Crystal  Symmetry  System  Functional  Remark  Result  expt.
In₅Lu₆O₁₈Sb  Cm  carriers: both  hybrid DFT (HSE06)  or more  largest principal hole effective mass (HSE06) 50 m_e  -
CuAlSeS  I212121  -  DFT (r2SCAN)  -  net magnetization 0.00 μB per atom  -
Cu2GeS3  Imm2  (011) surface  DFT (r2SCAN)  -  surface energy σ 0.47 J/m2  -
Ag2ZrTeO6  R3  -  hybrid DFT (HSE06)  -  net magnetization 0.00 μB per atom  -
HfO₂₄Ra₈Ti₇  I4mm  element: O, face: (1 0 0)  DFT (r2SCAN)  -  energy to create one oxygen vacancy on a crystal facet 5.61 eV  -
Bi₅La₃Mg  P6₃/mcm  (101̄0) face  r2SCAN+rVV10  -  surface energy σ 0.64 J/m2  -
Si₄TaZr₅  P4/m  (100) face  DFT (r2SCAN)  -  workfunction 3.55 eV  -
NiSc₃  Pnma  -  DFT (r2SCAN)  -  net magnetization 0.00 μB per atom  -
CdN₄Ti₆  Cmcm  -  DFT (PBEsol)  -  bulk modulus K 207 GPa  -
AsCs₂LiO₄  Cmc2₁  -  DFT (r2SCAN)  -  V/N 18.8 Å^3/atom  volume = 18.69 Å³/atom (diffraction)
Mg₂PdSr  Cmcm  -  DFT (r2SCAN)  -  calculated density 3.98 g/cm³; energy relative to competing phases -16 meV/atom; cohesive energy per atom 2.78 eV atom⁻¹; DOS at the Fermi level 0.60 per eV per atom  -
MoSi31  Cm  -  hybrid DFT (HSE06)  -  calculated band gap E_g 1.16 eV  -
BaO₆Te₂  Cmcm  -  hybrid DFT (HSE06)  -  calculated band gap E_g 3.33 eV  -
fluorite O₂Zr  -  -  DFT (r2SCAN)  -  calculated density 6.21 g/cm³; energy relative to competing phases 56 meV/atom; cohesive energy per atom 7.46 eV atom⁻¹  density = 5.89 g/cm³ (cubic, single crystal); O2Zr (phase not stated): cohesive energy = 7.573 eV per atom (heats of formation)
Be₃Ni₅  Cmmm  (221) face  the study of adsorption in HSE06+D4 (starting from r2SCAN's structures)  -  E_ads(H) from HSE06+D4 -1.08 eV; ΔE_ads(CH₃) at the HSE06-D4 level -0.23 eV; ΔΔE_ads(H − CH₃) with the D4-corrected HSE06 hybrid functional -0.85 eV  -
B₂NbNi₂  C2/m  -  DFT (r2SCAN)  -  bulk modulus K 261 GPa  -
In₂O₆SnZn  R3  -  hybrid DFT (HSE06)  -  calculated smallest valence-to-conduction band separation at the same k-point 3.00 eV  -
In₄P₄SZn  R3m  palladium-for-indium substitution  r2SCAN+rVV10, against HSE06's band edges  -  donor ionization energy ΔE_D from the conduction band edge 1.26 eV; acceptor ionisation energy (E_A − E_V) 0.71 eV; deepest defect energy level (above the VBM or below the CBM, whichever is closer) 0.66 eV  -
Au₃Yb  Pmmn  (021) face  r2SCAN+rVV10  -  workfunction 4.02 eV  -
P  C2/m  (100) face  r2SCAN+rVV10  -  surface energy σ 0.13 J/m2  -
Sb₂Ti  I4/mcm  -  DFT (r2SCAN)  -  particle elongation (Gibbs–Wulff construction) 1; equilibrium morphology flatness 1.15; Wulff area ratio A_{hkl}/A_total for the dominant form 35 %; ⟨γ⟩_Wulff 0.90 J/m2; energy of formation for a particle 5 nanometres in size -0.266 eV atom⁻¹; sphericity of the equilibrium crystal shape 0.97  -
Ga₆O₁₄Sr₅  Cmc2₁  -  hybrid DFT (HSE06)  -  calculated smallest valence-to-conduction band separation at the same k-point 4.73 eV; calculated band gap including spin-orbit coupling 4.73 eV; calculated density 4.83 g/cm³; energy relative to competing phases 9 meV/atom  -
CaMn₄Si₄Zr  P4/mmm  -  DFT (r2SCAN)  -  lowest formation energy of an A_B + B_A antisite defect pair 0.55 eV  -
GaSY₂  I4₁/amd  -  r2SCAN+rVV10  -  G 33 GPa; elastic modulus 87 GPa  -